First-principles data

Q: What does DFT (LDA) give for MgAl<sub>2</sub>B<sub>6</sub> (P6/mmm, no. 191)?
A: The formation energy is -0.1 eV atom⁻¹.

Q: What does AM05 give for Ba2CaTcO6 (I4/m) (remark: doubtful: it includes the strain energy of another functional's geometry)?
A: The formation energy is -2.5 eV atom⁻¹.

Task: estimate the WC result for Mo<sub>3</sub>AsP<sub>2</sub> (R32, no. 155) (R32 order with 42% unlike pairs).
Answer: computed VBM–CBM gap 0.0 eV

Task: estimate the HSE06+D3(BJ) result for C<sub>2</sub>N<sub>2</sub>S<sub>2</sub> (P2<sub>1</sub>2<sub>1</sub>2<sub>1</sub>, no. 19) (on the lattice of C2N2Se2).
Answer: computed minimum direct band gap 4.084 eV

Q: What does DFT (r2SCAN) give for VCr (Imma, no. 74)?
A: The lattice parameter along the a axis is 2.895 Å, the cell parameter along the b axis is 4.019 Å, the cell length c is 8.375 Å, the density is 7.015 g/cm3 and the average nearest-neighbor distance is 2.472 Å.

Task: estimate the DFT (r2SCAN) result for CdHg<sub>4</sub>Se<sub>5</sub> (I-4, no. 82) (-4.5% biaxial strain in the (001) plane).
Answer: lattice parameter along the a axis 9.335 Å, cell length c 6.587 Å, density 7.578 g/cm3, average nearest-neighbor distance 2.650 Å, distance from selenium to the closest atom in its first coordination shell 2.642 Å and largest Se–ligand distance in the first coordination shell 2.667 Å

Task: estimate the PET-OMat-S (machine-learned potential) result for ZrTiPd2Si4 (Pm) (-0.75% biaxial strain in the (001) plane).
Answer: elastic strain energy 1.094 meV per atom and mean in-plane stress σ<sub>∥</sub> (positive = tensile) -1.497 GPa

Task: estimate the DFT (r2SCAN) result for ZrTiCo<sub>2</sub> (P4<sub>2</sub>/mmc, no. 131).
Answer: net spin moment 0.5 μB/atom

Q: What does r2SCAN+D3(BJ) give for 1T-NbS<sub>2</sub> (-2.4% uniaxial strain along [1-100])?
A: The computed VBM–CBM gap is 0.0 eV.
When unstrained NbS2 (2H, P63/mmc) is measured, the band gap is 0 eV (a metal, no gap).

Task: estimate the DFT (PBEsol) result for PdCu (R-3m, no. 166).
Answer: volume 13 Å³/atom
Experiment gives PdCu (Pm-3m) a volume of 13.34 Å³/atom (diffraction).

Task: estimate the DFT (LDA) result for Ta<sub>2</sub>W<sub>3</sub>Al<sub>2</sub> (R-3m, no. 166).
Answer: volume 16 Å³/atom

Task: estimate the PET-OMat-S (machine-learned potential) result for NiCuSn<sub>2</sub> (P2<sub>1</sub>/m, no. 11).
Answer: formation energy -0.1 eV atom⁻¹

Task: estimate the hybrid DFT (HSE06) result for La<sub>6</sub>GeTe<sub>3</sub>S<sub>2</sub> (C2/m, no. 12) (-1.2% uniaxial strain along [010]).
Answer: density of states within about 0.4 eV of the Fermi energy 0.363 states/eV per atom, elastic strain energy 0.975 meV per atom and uniaxial tensile stress (negative in compression) -0.884 GPa

Q: What does r2SCAN-L give for hexagonal Al<sub>4</sub>SiC<sub>4</sub> (at 4.5 GPa)?
A: The computed minimum direct band gap is 1.991 eV.
Measurements on Al4SiC4 (hexagonal wurtzite-type Al4SiC4, P63mc) at ambient pressure find a smallest direct gap of 3.2 eV (phase modulated spectroscopic ellipsometry).

Q: What does DFT (r2SCAN) give for Re<sub>4</sub>Fe<sub>2</sub>PtNi<sub>3</sub> (P4mm, no. 99)?
A: The computed VBM–CBM gap is 0.0 eV.

Q: What does DFT (r2SCAN) give for Sc<sub>2</sub>Te<sub>3</sub> (Fddd, no. 70) (+1.5% biaxial strain in the (100) plane)?
A: The computed VBM–CBM gap is 0.4 eV.

Q: What does AM05 give for Au<sub>5</sub>In (P4/mmm, no. 123)?
A: The density of states within about 0.2 eV of the Fermi energy is 0.362 states/eV per atom.

Task: estimate the rVV10 result for YPdAl<sub>5</sub> (P4/mmm, no. 123).
Answer: B<sub>0</sub> 87 GPa

Task: estimate the TASK result for Mg<sub>3</sub>Cd<sub>3</sub>Se<sub>2</sub>Te<sub>4</sub> (P3m1, no. 156).
Answer: m<sub>e</sub>* 0.23 mₑ

Q: What does PET-OMAD-S (machine-learned potential) give for NbV<sub>5</sub> (Cmmm, no. 65) (-0.5% biaxial strain in the (001) plane)?
A: The elastic strain energy is 0.427 meV per atom and the mean in-plane stress σ<sub>∥</sub> (positive = tensile) is -0.996 GPa.

Q: What does HSE06+D3(BJ) give for C<sub>18</sub>H<sub>4</sub>Cl<sub>4</sub>As<sub>4</sub>S<sub>4</sub> (P-1, no. 2)?
A: The computed minimum direct band gap is 1.562 eV.

Q: What does DFT (r2SCAN) give for Fe<sub>2</sub>CoPdNi<sub>4</sub> (P4/mmm, no. 123)?
A: The net spin moment is 1.4 μB/atom.

Q: What does DFT (LDA) give for IrPd<sub>2</sub>Ge<sub>4</sub> (P-1, no. 2) (remark: doubtful: it includes the strain energy of another functional's geometry)?
A: The formation energy is -0.3 eV atom⁻¹.

Task: estimate the DFT (r2SCAN) result for TiSi (Pm-3m).
Answer: density of states within about 0.2 eV of the Fermi energy 1.416 states/eV per atom and ⟨v<sub>F</sub>⟩ 2.649 10⁵ m/s

Q: What does DFT (LDA) give for GaBAs<sub>2</sub> (R3m, no. 160) (remark: doubtful: it includes the strain energy of another functional's geometry)?
A: The formation energy is 0.0 eV atom⁻¹.

Task: estimate the rVV10 result for C<sub>6</sub>H<sub>12</sub>Bi<sub>2</sub>O<sub>8</sub> (P-1, no. 2) (remark: without LO-TO splitting).
Answer: highest-frequency Γ mode without LO–TO splitting 3496 cm-1

Task: estimate the DFT (r2SCAN) result for Sc<sub>4</sub>GeTe<sub>3</sub> (Cmmm, no. 65) (P2/m order).
Answer: lattice parameter along the a axis 8.280 Å, cell parameter along the b axis 11.64 Å, cell length c 4.080 Å, density 5.364 g/cm3 and average nearest-neighbor distance 2.806 Å

Task: estimate the DFT (r2SCAN) result for NiRhTe (F-43m, no. 216).
Answer: volume 18 Å³/atom

Q: What does DFT (r2SCAN) give for Ti5Pb3 (P63/mcm) (+2.4% uniaxial strain along [0001], other dimensions held)?
A: The average nearest-neighbor distance is 2.798 Å, the distance from lead to the closest atom in its first coordination shell is 2.787 Å and the largest Pb–ligand distance in the first coordination shell is 3.359 Å.

Task: estimate the DFT (PBEsol) result for Ti5VAg8 (Cmmm) (remark: not the ground state).
Answer: density of states within about 0.4 eV of the Fermi energy 0.723 states/eV per atom, spin polarization P close to the Fermi level 14.95 % and largest single-site spin moment (m<sub>max</sub>) 1.953 μ_B

Q: What does HLE17 give for CoNiAl<sub>4</sub>O<sub>8</sub> (F-43m, no. 216) (remark: not the ground state)?
A: The net spin moment is 0.4 μB/atom.

Q: What does DFT (r2SCAN) give for V<sub>5</sub>Ir (Cmmm, no. 65) (at 8 GPa) (remark: doubtful: two programs disagree under PBEsol)?
A: The index of refraction n for 589 nm light is 3.494, the imaginary part of the refractive index at 589 nm is 4.180 and the imaginary part of the refractive index at 193 nm is 2.628.